* SeCl4 [C2/c]: MACE-MPA-0 (a learned potential that was trained on PBE), at its own relaxed structure and not DFT's E_f -0.35 eV/atom; vs experiment: formation enthalpy = -0.4 eV/atom (298 K)
* Cl3Ga [C2/m, #12]: rev-vdW-DF2 E_f -1.22 eV/atom; vs experiment: formation enthalpy = -525 kJ/mol, or -1.36 eV/atom (298 K, thermochemical tables)
* Mn5Si3-type Si3Ti5: AM05 E_f -0.85 eV/atom; vs experiment: formation enthalpy = -138.6 kcal/mol (298 K)
* C2CoLu [Amm2, #38]: RPBE E_f -0.27 eV/atom
* B6Ce [Pm-3m, #221]: BEEF-vdW E_f -0.54 eV/atom; vs experiment: formation enthalpy = -351.6 kJ/mol (298 K)
* AgBiP2Se6 [R-3]: HSE06+D3 E_f -0.23 eV/atom
* PtSe2 [P-3m1, #164]: OFR2 E_f -0.43 eV/atom
* CdCuO6Se2 [P2_1/c, #14]: optB86b-vdW E_f -0.92 eV/atom
* Sr2InNbO6 [P21/c]: r2SCAN meta-GGA E_f -2.90 eV/atom
* orthorhombic Ag2SO4 [Fddd]: revPBE+D3 E_f -0.76 eV/atom; vs experiment: formation enthalpy = -715 kJ/mol (orthorhombic, 298 K)
* spinel CdCr2O4 [Fd-3m]: SCAN E_f -2.20 eV/atom
* AgI2O8V [Pccn, #56]: r²SCAN+D3 E_f -0.94 eV/atom
* I5LaO16V [P2_1/c, #14]: r²SCANh E_f -1.01 eV/atom
* Tl3AsS4 [Pnma]: r2SCAN meta-GGA E_f -0.39 eV/atom
* B2 AlRh [Pm-3m, #221]: r²SCAN0 E_f -1.50 eV/atom; vs experiment: formation enthalpy = -212.7 kJ/mol (powder, direct synthesis calorimetry)
* Co3Lu [R-3m, #166]: PET-OMat (a learned potential that was trained on PBE), at its own relaxed structure and not DFT's E_f -0.23 eV/atom
* Bi3FeMo2O12 [C2/c, #15]: revPBE+D3 (remark: D3 may have made this false) E_f -1.61 eV/atom
* α-Bi2O5Se: PBE+D3 E_f -1.18 eV/atom; vs experiment: formation enthalpy = -884.5 kJ/mol (298.15 K, determinations scatter widely, none recommended, decomposition vapour pressure)
* tetragonal KO2 [I4/mmm]: DFT (PBE) E_f -0.86 eV/atom; vs experiment: formation enthalpy = -284.9 kJ/mol (298.15 K)
* monoclinic ZrO2 [P21/c]: revPBE E_f -3.25 eV/atom; vs experiment: formation enthalpy = -1101 kJ/mol, or -3.804 eV/atom (monoclinic)
* cubic O3SrTi: optB88-vdW E_f -3.48 eV/atom; vs experiment: formation enthalpy = -397 kcal/mol (perovskite, 298 K)
* gaspéite (CNiO3): r2SCAN meta-GGA E_f -1.41 eV/atom; vs experiment: formation enthalpy = -682.2 kJ/mol, or -1.414 eV/atom (298 K)
* Na2O7Ti3 [P2_1/m, #11]: PET-OMat (a learned potential that was trained on PBE), at its own relaxed structure and not DFT's E_f -2.76 eV/atom; vs experiment: formation enthalpy = -3481.9 kJ/mol, or -3.0073 eV/atom (monoclinic, 298 K)
* LaCu2 [P6/mmm]: revPBE+D3 E_f -0.06 eV/atom
* AsCu4KS4 [P2_1, #4]: r²SCAN+D3 E_f -0.46 eV/atom
* Mn5Si3-type Si3Zr5: optB86b-vdW E_f -0.84 eV/atom; vs experiment: formation enthalpy = -613 kJ/mol
* B11 ZrAg [P4/nmm]: B3LYP E_f -0.13 eV/atom
* Er3Al5O12 [Ia-3d]: DFT (PBE) E_f -3.27 eV/atom
* CdP2Si [I-42d, #122]: r²SCAN-L E_f -0.26 eV/atom; vs experiment: formation enthalpy = -108.8 kJ/mol, or -0.2819 eV/atom
* calcite-type CCoO3: HSE06+D3 (remark: D3 may have made this false) E_f -1.56 eV/atom; vs experiment: formation enthalpy = -1.498 eV/atom (298 K)
* AsK3Se11Ta2 [Cc, #9]: optB86b-vdW E_f -0.73 eV/atom
* defect chalcopyrite HgIn2Se4: PBE0 E_f -0.60 eV/atom